* Pt5Ga3 (Pbam), -3% uniaxial strain along [001]: r2SCAN meta-GGA average volume per atom 14.9 Å3/atom; vs experimental value: unstrained Pt5Ga3 (Cmmm): volume 14.74 Å³/atom (diffraction)
* CuAuAgIn (No. 25): SOGGA11 average volume per atom 17.8 Å3/atom
* Y2Au2ZnHg2 (No. 2), P-1 ordered phase, 75% dissimilar pairs: PET-MAD-S 1.6 (machine-learned potential) average volume per atom 21.7 Å3/atom
* Cs2HI (No. 127): DFT (PBEsol) average volume per atom 40.5 Å3/atom
* InS (No. 194): HSE06+D3 average volume per atom 27.0 Å3/atom; vs experimental value: InS (Pnnm): volume 23.29 Å³/atom (diffraction)
* InAl3N3Sb (No. 8): r2SCAN meta-GGA average volume per atom 16.0 Å3/atom
* NaTiS2 (No. 164), at 5 gigapascals: AM05 average volume per atom 16.7 Å3/atom; vs experimental value: NaTiS2 (R-3m) at ambient pressure: volume 17.87 Å³/atom (diffraction)
* Mn4Co3Ni (No. 123): r2SCAN meta-GGA average volume per atom 11.7 Å3/atom
* Mg4SiGeO8 (No. 216), under biaxial strain of -1.5% in the (001) plane: HSE06 hybrid DFT average volume per atom 9.5 Å3/atom
* InI (No. 225): r2SCAN+SOC average volume per atom 42.4 Å3/atom; vs experimental value: InI (Cmcm): volume 37.35 Å³/atom (diffraction)
* WS2 (No. 187), at 0.5 gigapascals: r2SCAN+D3(BJ) average volume per atom 18.3 Å3/atom; vs experimental value: WS2 (R3m) at ambient pressure: volume 17.74 Å³/atom (diffraction)
* Ti2SiPTe2 (No. 115): optB88-vdW average volume per atom 20.7 Å3/atom